DFT results

Calculations on orthorhombic ZnAlON (Pmc21, No. 26) with r2SCAN yield a bulk modulus of 162 GPa.
With r2SCAN+rVV10, we obtain for the (101) face of tetragonal CaHgSn2P4 (I-4, No. 82) (remark: perhaps lowered by a distortion) a surface energy of 0.71 J/m2.
With r2SCAN, we obtain for rock-salt MgTe a volume of 26.3 Å³/atom. In experiments on MgTe (P63mc), the volume is 32.42 Å³/atom (diffraction).
Calculations on orthorhombic KHgCl3 (Pnma, No. 62) with the Bethe-Salpeter equation (on r2SCAN's bands) yield a binding energy of the lowest singlet exciton by the Bethe-Salpeter equation of 1.240 eV, a height of the lowest singlet exciton above the lowest triplet of 563.5 meV, a best-polarised oscillator strength of the first bright exciton of 1.2 per nm³, a total oscillator strength of the first bright exciton of 0.39 per nm³, a separation of the lowest singlet from the first that isn't dark of 14 meV and a height of the first bright exciton above the lowest singlet of 14 meV.
Calculations on monoclinic Ba2VCl6 (P21/c, No. 14) with HSE06 (remark: without scattering by spins) yield a lattice thermal conductivity along a at 300 K by the Boltzmann equation in HSE06 of 0.65 W/(m K), a lattice thermal conductivity along b at 300 K by the Boltzmann equation in HSE06 of 0.86 W/(m K), a lattice thermal conductivity along c at 300 K by the Boltzmann equation in HSE06 of 0.78 W/(m K), a mean lattice thermal conductivity with one isotope of each element at 300 K by the Boltzmann equation in HSE06 of 0.79 W/(m K) and a lattice thermal conductivity in its best direction at 300 K by the Boltzmann equation in HSE06 of 0.86 W/(m K).
Calculations on tetragonal BaAu4Ga4 (P42/nmc, No. 137) with r2SCAN yield a volume of 20.8 Å³/atom.
Calculations on orthorhombic HfV2O6 (Pbcn, No. 60) with r2SCAN+U with the gap of HSE06, with independent particles yield a film's extinction coefficient k at 193 nm of 1.13 and a film's refractive index n at 193 nm of 2.42.
Calculations on rock-salt YS (Fm-3m) with r2SCAN+rVV10 yield a computed band gap of 0.00 eV. Measurements on YS (Fm-3m) find a band gap of 0 eV (a metal, no gap).